Formula; Symmetry; System; Functional; Computed band gap [eV]; experiment
CsK2As; Fm-3m; -; QSGW; 2.37; -
K3Mn5Al2TiO16; P-1; -; HSE06; 1.78; -
LiMnMoO₄F; C2/c; -; HSE06; 3.72; -
Co-Pd-Au compound CoPdAu₆; Fm-3m; -; PBEsol; 0.00; -
V₂Si₂O₇; P-1; -; r2SCAN+U; 1.67; -
Zr₂SnSe₅ (zirconium tin selenide); P3m1; -; HSE06; 0.32; -
Na₃FeSc₂Ir₂O₉; P-6m2; -; r2SCAN; 0.16; -
CdOI₂; P-3; -; r2SCAN+rVV10; 2.61; -
ZnScO₂ (zinc scandium oxide); Pc; -; r2SCAN; 0.00; -
Ga₂TeF₄; Cmcm; -; r2SCAN+rVV10; 1.91; -
RbLiFe₂O₄ (rubidium lithium iron oxide); P1; -; r2SCAN+U; 3.34; -
Y₂Zr₄O₁₁ (yttrium zirconium oxide); Cm; -; HSE06; 5.62; -
CuPtSe2; P42/mmc; -; r2SCAN+rVV10; 0.00; -
NbMn3Os2; C2/m; -; r2SCAN; 0.00; -
RbKBa₅MgFe₄W₂O₁₉; P6₃mc; -; HSE06; 3.73; -
CsSeO₂F; Pnma; -; HSE06; 4.09; -
Ca₂V₃O₈ (calcium vanadium oxide); C2/m; -; r2SCAN+U; 0.96; -
Hf-Ti-Co-Pd compound Hf₃Ti₂Co₂Pd₁₃; P4/mmm; -; PBEsol; 0.00; -
Al₂GeS; I-42d; -; HSE06; 1.75; -
La₂MoO₆ (lanthanum molybdenum oxide); P2₁/c; -; HSE06; 3.36; La2MoO6 (I-42m): band gap 3.65 eV (powder, absorption edge from reflection spectrum)
Y-Ti-Nb compound YTiNb; Pm; -; r2SCAN; 0.00; -
Mo₂Sb₂Te; Pbcn; no spin; r2SCAN+rVV10; 0.00; -
Sb₂SiSe₅; P2₁/c; -; HSE06+D3; 0.80; -
C₁₀N₂SeF₆; P2₁; -; HSE06; 2.61; -
Mg7Mo2O10; C2/m; -; r2SCAN+U; 2.88; -
LaMnRhO4; P21/c; -; r2SCAN+U; 1.07; -
magnesium metasilicate (MgSiO₃); R32; -; DD-r2SCANH; 9.27; MgSiO3 (enstatite, Pbca): band gap 8.8 eV (300 K, normal-incidence specular reflectance)
Li4Mn8Fe3AlO16; P-4m2; -; r2SCAN+U; 1.44; -
magnesium selenide (MgSe); I-43m; -; DD-RSH-CAM with spin-orbit coupling; 4.99; MgSe (zincblende, F-43m): band gap 4.0 eV
Mg₂Al₂Se₅ (magnesium aluminum selenide); P-3m1; -; HSE06; 2.14; -
LaBi3O6; C2/c; -; r2SCAN+rVV10; 2.54; -
CaAgCuCl₄ (calcium silver copper chloride); P2₁/c; -; r2SCAN; 1.76; -